DFT results

Within r2SCAN, tetragonal intermetallic PdCu₄ (space group No. 84) (+1.2% biaxial strain in the (001) plane) is found to have a lattice parameter along the a axis of 5.908 Å, a unit-cell edge length c of 7.063 Å, a ρ of 9.716 g/cm^3, an average nearest-neighbour interatomic distance of 2.530 Å, a smallest first-neighbour distance of palladium of 2.544 Å and a first-shell Pd bond distance (max.) of 2.729 Å. Measurements on unstrained PdCu4 (P42/m) find a = 5.826, c = 7.328 Å (diffraction).

orthorhombic ordered Zn₀.₆Hg₀.₄S₀.₈Te₀.₂ (space group No. 44) (+0.8% biaxial strain in the (001) plane) was studied in r2SCAN, where its lattice parameter along the a axis equals 4.062 Å, its cell parameter along the b axis equals 4.101 Å, its unit-cell edge length c equals 28.55 Å, its ρ equals 5.959 g/cm^3, its average nearest-neighbour interatomic distance equals 2.435 Å and its smallest first-neighbour distance of tellurium equals 2.599 Å.

C20H17ClN2O4 (space group P1) was studied in rVV10, where its lattice parameter along the a axis equals 5.468 Å, its cell parameter along the b axis equals 8.969 Å, its unit-cell edge length c equals 9.346 Å, its ρ equals 1.503 g/cm^3, its average nearest-neighbour interatomic distance equals 1.172 Å and its smallest first-neighbour distance of oxygen equals 1.471 Å. When it is measured, a = 5.711, b = 9.011, c = 9.451 Å (single crystal, 296 K, single-crystal X-ray diffraction, on the paper's own axes).

Within PBEsol, monoclinic intermetallic CrPtPdNi (space group No. 10) (-0.8% biaxial strain in the (010) plane) is found to have a lattice parameter along the a axis of 4.485 Å, a cell parameter along the b axis of 2.709 Å, a unit-cell edge length c of 4.609 Å, a ρ of 12.98 g/cm^3, an average nearest-neighbour interatomic distance of 2.618 Å and a smallest first-neighbour distance of platinum of 2.618 Å.

Within r2SCAN, ScNi3Ga2 (space group P63/mmc) is found to have a lattice parameter along the a axis of 4.048 Å, a unit-cell edge length c of 11.33 Å, a ρ of 7.447 g/cm^3, an average nearest-neighbour interatomic distance of 2.465 Å, a smallest first-neighbour distance of scandium of 2.708 Å and a first-shell Sc bond distance (max.) of 2.986 Å.

Within r2SCAN, tetragonal intermetallic Nb₅V₂ (space group No. 139) is found to have a lattice parameter along the a axis of 3.225 Å, a unit-cell edge length c of 22.48 Å, a ρ of 8.046 g/cm^3 and an average nearest-neighbour interatomic distance of 2.765 Å.

cubic chromium germanide (Cr₃Ge) (space group No. 225) was studied in PBEsol, where its lattice parameter along the a axis equals 5.756 Å, its ρ equals 7.964 g/cm^3, its average nearest-neighbour interatomic distance equals 2.492 Å, its smallest first-neighbour distance of germanium equals 2.492 Å and its first-shell Ge bond distance (max.) equals 2.492 Å. Measurements on Cr3Ge (cubic, Pm-3n) find a density of 7.28 g/cm³.

alpha-lead dioxide was studied in r2SCAN, where its lattice parameter along the a axis equals 5.057 Å, its cell parameter along the b axis equals 5.957 Å, its unit-cell edge length c equals 5.489 Å, its ρ equals 9.609 g/cm^3 and its average nearest-neighbour interatomic distance equals 2.140 Å. In experiments on PbO2 (Pbcn), a = 4.947, b = 5.951, c = 5.497 Å (diffraction, on the paper's own axes) and the density is 9.8 g/cm³ (α, columbite, X-ray density).